Calculated properties

1. NbCoNiAl (F-43m, #216), pressure: 6 GPa: PBEsol+SOC magnetic moment 0.18 μB/atom
2. Al8P3As4Sb (Pm, #6): GGA-PBEsol compression modulus 74 GPa
3. Mo6AlSi (Pm-3): r²SCAN mean atomic volume 14.8 Å3/atom
4. Na2MgC2O6 (R-3m): revM11 calculated energy gap 11.04 eV
5. MgCdZn3O5 (Imm2): SevenNet-l3i5 (machine-learned potential) min. optical phonon freq. at Γ (imag. as negative) 62.05 cm-1
6. ZrTiF4 (Pm): LDA (remark: doubtful: it includes the strain energy of another functional's geometry) mixing energy relative to TiF2 and ZrF2 in the R3m structure 13.98 meV per atom
7. PbSeS (Ima2): GGA-PBEsol (remark: doubtful: the cell and its end members may not have kept one structure) mixing energy relative to PbSe2 and PbS2 in the I4/mcm structure 13.93 meV per atom
8. W (Pm-3n), -1.2% biaxial strain in the (110) plane: r²SCAN ρ 19.18 g/cc, mean nearest-neighbour (NN) spacing 2.586 angstrom, distance from tungsten to the closest atom in its first coordination shell 2.496 angstrom, distance from W to its farthest first-shell neighbor 3.109 angstrom, ε_⊥ (normal to the (110) plane) 1.094 %; vs experiment: unstrained W (β (A15), Pm-3n): density = 19 g/cm³
9. Nb6CN5 (R32, #155): PET-OMat-S (machine-learned potential) enthalpy of formation -1.03 eV atom⁻¹
10. zinc-blende ZnSe (F-43m, #216): GGA-PBEsol mean atomic volume 22.4 Å3/atom; vs experiment: volume = 22.76 Å³/atom (diffraction)
11. ZnNbCu4 (F-43m): WC electronic density of states near the Fermi level (within about 0.2 eV) 0.846 states/eV per atom
12. ZrPdGeSi (Pmn2_1, #31): r²SCAN compression modulus 91 GPa
13. R-phase BFO, -1% strain applied along the [0001] axis: DD-PBE0 magnetic moment 0.00 μB/atom; vs experiment: BiFeO3 (perovskite): saturation moment per atom = 0.01 μB (in a saturating field, 5 K, weak ferromagnetism of canted antiferromagnet, epitaxial film, SQUID magnetometry)
14. K2TaNbO6 (R3m, #160): HSE calculated direct band gap 3.181 eV
15. CsScTe2 (C2/c): PET-OMAD-S (machine-learned potential) modulus of rigidity (Hill average) 5.06 GPa, modulus of elasticity (Hill average) 12.95 GPa, maximum phonon frequency at Γ (simulation cell) 309.2 cm-1, Voigt-Reuss-Hill Poisson ratio ν_VRH 0.278, v_L (polycrystal) 1.994 km s⁻¹, S-wave velocity of the polycrystalline material 1.105 km s⁻¹
16. Pt2Cu3 (R-3m): LDA (VWN) electronic density of states near the Fermi level (within about 0.2 eV) 0.376 states/eV per atom
17. Mg3ZnSTe3 (R3m, #160): LDA (remark: doubtful: it includes the strain energy of another functional's geometry) enthalpy of formation -0.83 eV atom⁻¹
18. Cd2Br3Cl3 (C2), at 0.5 GPa: GGA-PBEsol (remark: doubtful) unit-cell parameter b 6.445 angstrom
19. Ta10ZrV (C2/m): PET-OMat-S (machine-learned potential) mean atomic volume 18.2 Å3/atom
20. Mg2Pb2SnS5 (R3m, #160), pressure: 1 GPa: r²SCAN+SOC calculated direct band gap 0.841 eV
21. Hg2Zn2Se3S (C2): PET-OMAD-S (machine-learned potential) compression modulus 58 GPa
22. TiCo2Pt (P4/mmm, #123), -0.75% isotropic strain within the (001) plane: SevenNet-l3i5 (machine-learned potential) mean atomic volume 13.0 Å3/atom
23. CaAl2S4 (I422): r²SCAN (remark: without LO-TO splitting) highest optical phonon frequency at Γ 520 cm-1
24. Co2TaSi2 (I4/mmm, #139): OFR2 mean atomic volume 12.4 Å3/atom